Computed values

[HSE06 hybrid DFT] CaY2Te4 (space group P2/m): calculated band-gap energy = 1.22 eV
[r2SCAN meta-GGA] CsGeTaS5 (space group P-1): calculated band-gap energy = 1.37 eV [observed: CsGeTaS5 (triclinic): band gap 1.99 eV]
[an optimally tuned hybrid with spin-orbit coupling] SrHg2O2Cl2 (space group P21/c): calculated band-gap energy = 3.54 eV
[r2SCAN+rVV10] Sc2FeSi2 (space group C2/m): calculated band-gap energy = 0.00 eV
[DD-r2SCANH with spin-orbit coupling] Cu2ZnSiS4 (space group Pmn21): calculated band-gap energy = 2.91 eV [observed: band gap 3.25 eV (orthorhombic, wurtzite-derived)]
[HSE06 hybrid DFT] Mg2AsN3 (space group Cmc21): calculated band-gap energy = 4.14 eV
[HSE06 hybrid DFT] NaGaTe2 (space group I-42d): calculated band-gap energy = 2.31 eV
[GW (G0W0@r2SCAN)] ordered HgGe0.5Si0.5P2 (space group I-4), start: r²SCAN: calculated band-gap energy = 1.45 eV
[r2SCAN meta-GGA] La3Ni2Cu3C (space group Cmcm), no spin: calculated band-gap energy = 0.00 eV
[HSE06 hybrid DFT] YV3O9 (space group C2/c): calculated band-gap energy = 4.28 eV
[G0W0 with spin-orbit coupling] Pb2Ti3O8 (space group C2/m): calculated band-gap energy = 3.25 eV
[HSE06 hybrid DFT] Ba2MgMoO6 (space group Fm-3m): calculated band-gap energy = 3.47 eV [observed: band gap 2.7 eV (powder, diffuse reflectance)]
[an optimally tuned hybrid with spin-orbit coupling] CuGaTeSe (space group I212121): calculated band-gap energy = 1.15 eV [observed: CuGaTeSe (I-42d): band gap 1.5 eV (film, optical transmittance and reflectance)]
[HSE06 hybrid DFT] orthorhombic PrGaO3 (remark: 4f levels left out): calculated band-gap energy = 5.65 eV
[r2SCAN+rVV10] BiCu3Se4 (space group I-42m): calculated band-gap energy = 0.00 eV
[r2SCAN+rVV10] Ag16Cd7Ge8WTe8Se24 (space group P1): calculated band-gap energy = 0.15 eV